With MACE-MPA-0 (machine-learned potential), we obtain for AlCu2Ir in #123 an elastic stiffness constant C11 of 133.4 GPa, an elastic stiffness constant C12 of 176.0 GPa, an elastic stiffness constant C13 of 180.3 GPa, an elastic stiffness constant C33 of 270.0 GPa and an elastic stiffness constant C44 of 89.05 GPa. With DFT-PBE, we obtain for HfZrSr2O6 in #99 an atomic volume of 14.4 Å³ per atom. With MACE-MPA-0 (machine-learned potential), we obtain for LuYLa2O6 in #156 (remark: without LO-TO splitting) a highest-frequency Γ mode without LO–TO splitting of 569 cm^-1. Calculations on RuNi in #123 with PET-OMat-S (machine-learned potential) yield an atomic volume of 12.3 Å³ per atom. Calculations on MoW4 in #166 (+2% (0001) biaxial strain, out-of-plane dimension fixed) with DFT-PBEsol (remark: without LO-TO splitting) yield a highest-frequency Γ mode without LO–TO splitting of 228 cm^-1. With MACE-MPA-0 (machine-learned potential), we obtain for SrNi2Ag3 in P6/mmm (-1% biaxial strain in the (0001) plane) a strain energy per atom of 1.297 meV atom⁻¹ and an average in-plane stress (tensile positive) of -1.097 GPa. Calculations on HfSi5C6 in #156 with SevenNet-0 (machine-learned potential) yield an isotropic shear modulus μ (Hill approximation) of 79.72 GPa, an isotropic Young's modulus in the Voigt–Reuss–Hill (VRH) scheme of 211.9 GPa, an elastic stiffness constant C11 of 360.4 GPa, an elastic stiffness constant C12 of 144.0 GPa, an elastic stiffness constant C13 of 113.8 GPa and an elastic stiffness constant C33 of 396.6 GPa. With DFT-PBEsol, we obtain for β-Si3N4 in P63/m (at 7.5 GPa) a change in cell volume of -2.886 %. Experiment gives CdTe (F-43m) a shear modulus of 14.2 GPa. Experiment gives CdTe (zincblende, F-43m) a Young's modulus of 37 GPa. Calculations on wurtzite CdTe in P63mc (started as Cmc21) with DFT-r2SCAN yield an isotropic shear modulus μ (Hill approximation) of 13.64 GPa, an isotropic Young's modulus in the Voigt–Reuss–Hill (VRH) scheme of 36.79 GPa, an elastic stiffness constant C11 of 59.72 GPa, an elastic stiffness constant C12 of 33.32 GPa and an elastic stiffness constant C13 of 27.06 GPa. In the lab, CsI (Pm-3m) at ambient pressure shows a Young's modulus of 18 GPa. In the lab, CsI (cubic, Pm-3m) at ambient pressure shows a shear modulus of 7.1 GPa (293 K, polycrystal average from single-crystal data). With PET-MAD-S 1.6 (machine-learned potential), we obtain for cesium iodide in #194 (at 1 GPa) an isotropic shear modulus μ (Hill approximation) of 3.81 GPa, an isotropic Young's modulus in the Voigt–Reuss–Hill (VRH) scheme of 10.44 GPa, an elastic stiffness constant C11 of 13.99 GPa, an elastic stiffness constant C12 of 12.07 GPa, an elastic stiffness constant C13 of 12.10 GPa and an elastic stiffness constant C33 of 22.56 GPa. Calculations on AlScN2 in #156 (at 15 GPa) with DFT-PBE yield an electron band mass of 0.51 m_e. Calculations on AgLiCl2 in #166 with SevenNet-0 (machine-learned potential) yield an elastic stiffness constant C11 of 23.11 GPa, an elastic stiffness constant C12 of 10.01 GPa, an elastic stiffness constant C13 of 17.24 GPa, an elastic stiffness constant C33 of 101.3 GPa and an elastic stiffness constant C44 of -2.29 GPa. Calculations on Cd4SSe3 in #8 (+3% strain applied along the [010] axis) with RPBE yield an electron band mass of 0.09 m_e. With PBE+D3(BJ), we obtain for calcite LuBO3 in R-3c (-2% biaxial strain in the (0001) plane) an electron band mass of 0.50 m_e. Measurements on unstrained NaNbO3 (Pbcm) find a volume of 11.92 Å³/atom (diffraction). Calculations on sodium niobium oxide in #38 (-1% strain applied along the [010] axis) with PET-OMat-S (machine-learned potential) yield an atomic volume of 13.0 Å³ per atom. With r²SCAN+rVV10, we obtain for PtMoS3Se in #6 an electronic density of states near the Fermi level (within about 0.2 eV) of 0.193 states/eV per atom and a largest on-site spin moment of 0.055 μ_B.